Computed values

- zircon GeO4Th (1 0 0), 10.9-Å-thick slab: r2SCAN+D3(BJ) surface energy per unit area 1.0 J/m2
- Li2Zn2PAs (R3m), (11-20) surface, 8.3 Å film: DFT-PBE VBM depth below vacuum 4.1 eV
- CNNb4 (P2_1/m, monoclinic), hafnium substituting for niobium (Hf_Nb) (next to 3 C), 6.25% Hf doping: DFT (r2SCAN) a-axis lattice constant 4.950 Å, lattice constant b 3.129 Å, c-axis lattice parameter 10.85 Å, mean distance between the dopant and its 3 nearest neighbours 2.251 Å, atomic volume change ΔΩ/Ω0 0.719 %
- CHf4N (0 1 0) (Cmmm, orthorhombic), 3.8-Å-thick slab: DFT-PBEsol density of states within about 0.2 eV of the Fermi energy 0.918 states/eV per atom
- Ge2PdPt (0 1 0) (Pmn2_1, orthorhombic), 5.7-Å-thick slab: DFT (LDA) vacuum work function 5.0 eV
- MoSe4Ta, 2D form: WC vacuum work function 5.6 eV
- Hf2SSe3 (Cm, monoclinic), 2D form, N = 2 layers: PBE+D3(BJ) theoretical bandgap energy 0.5 eV; vs experiment: bulk Hf2SSe3 (alloy, P-3m1): band gap = 1.35 eV (300 K, optical absorption edge)
- Ge2SSe (Pmc21), sheet, 1 layer: LAK electron affinity 3.0 eV
- Au2Bi2InSn (R3m, rhombohedral): revPBE density of states within about 0.4 eV of the Fermi energy 0.453 states/eV per atom
- MgSSeZn (P3m1, trigonal): SevenNet-0 (machine-learned potential) formation enthalpy -1.0 eV atom⁻¹
- N2Sr (0 0 1) (I4/mmm, tetragonal), 12.6-Å-thick slab: DFT (LDA) density of states within about 0.2 eV of the Fermi energy 0.494 states/eV per atom
- HfW4Zr (F-43m, cubic), neutral tungsten on the zirconium site (W_Zr), pure-element reservoirs, 24-atom supercell: DFT-PBE defect formation energy 1.6 eV
- WMoO6 (Amm2), sheet, 1 layer: revPBE (remark: doubtful: the gap is so narrow that the bands may be crossed or inverted) theoretical direct band gap 0.894 eV
- Cu2ScGaO4 (P-3m1): DFT-PBEsol G_Hill 50.15 GPa, VRH Young's modulus 135.7 GPa, single-crystal elastic constant C11 215.7 GPa, single-crystal elastic constant C13 109.0 GPa
- FePd5 (Cm, monoclinic): DFT-PBEsol density ρ 11.45 g cm⁻³, mean distance to the closest neighbouring atom 2.649 Å, a-axis lattice constant 10.12 Å, lattice constant b 2.730 Å, c-axis lattice parameter 6.416 Å, conventional unit cell angle β 105.9 °
- Li15Si4 (I-43d, cubic), neutral vacant silicon site (Va_Si), calculated in a cell of 38 atoms: DFT-PBEsol average nearest-neighbor outward relaxation at the defect site 0.110 Å, largest host-atom relaxation distance 0.200 Å
- GaAlN2 (P3m1): DFT-PBEsol formation enthalpy -1.1 eV atom⁻¹
- fcc Ag, neutral nitrogen at an interstitial site (N_i), calculated in a cell of 27 atoms: DFT-PBEsol (remark: doubtful) density of states within about 0.4 eV of the Fermi energy 0.316 states/eV per atom
- Nb2W2Mo (C2/m), (100) surface, 6.5 Å film: DFT-PBE density of states within about 0.2 eV of the Fermi energy 0.994 states/eV per atom
- 1T-TaS2 (P-3m1): MACE-MPA-0 (machine-learned potential) (remark: doubtful: it includes the strain energy of another functional's geometry) formation enthalpy -1.0 eV atom⁻¹; vs experiment: TaS2 (P63/mmc): formation enthalpy = -354 kJ/mol, or -1.223 eV/atom (powder, Kubaschewski's thermochemical tables)
- FPPb2 (11-20) (R-3m, rhombohedral), 8.3-Å-thick slab: DFT-PBEsol (remark: doubtful: it includes the strain energy of another functional's geometry) surface energy per unit area 0.4 J/m2
- InN5Sc4 (1 1 0) (I4/mmm, tetragonal), 4.5-Å-thick slab: r2SCAN+D3(BJ)-ATM electron affinity 2.3 eV
- Co3GeNiSi (Pm, monoclinic): SCAN density of states within about 0.4 eV of the Fermi energy 0.513 states/eV per atom, spin polarisation in the vicinity of the Fermi level -21.31 %, maximum site-projected spin moment 1.209 μB
- CeLaO3 (P3m1, trigonal), neutral vacant lanthanum site (Va_La), calculated in a cell of 30 atoms: DFT-PBEsol theoretical largest energy gap near the Fermi level 2.501 eV, theoretical HOMO-LUMO gap 0.000 eV
- HfO4Sn (Pmn2_1, orthorhombic), indium substituting for tin (In_Sn), substitution level 1/4: DFT-PBE ΔE_sub 2.1 eV
- BiGe2SbTe5 (Cm, monoclinic): DFT (r2SCAN) formation enthalpy -0.1 eV atom⁻¹
- Li3Cl2Br (Immm): DFT-PBEsol static dielectric constant κ 14
- Co3GaS2Sn (R-3m, rhombohedral), zinc substituting for gallium (Zn_Ga), substitution level 1/4: DFT-PBE (remark: doubtful: it includes the strain energy of another functional's geometry) ΔE_sub 0.4 eV
- Cd2S3Te2Zn3 (11-20) (R3m, rhombohedral), 8.2-Å-thick slab: DFT-PBEsol electron affinity 3.9 eV
- NbP (I41md), neutral Li interstitial, 36-atom cell: r2SCAN+D3(BJ)-ATM theoretical HOMO-LUMO gap 0.000 eV
- GeO8SiSn2 (C2, monoclinic): SevenNet-0 (machine-learned potential) G_Hill 15.12 GPa, VRH Young's modulus 30.65 GPa, maximum zone-centre vibrational frequency of the computational cell 963.4 cm-1
- CoPt2Ni (Pmmm), (110) surface, 4.3 Å film: DFT-PBE (remark: doubtful: it includes the strain energy of another functional's geometry) surface energy per unit area 1.7 J/m2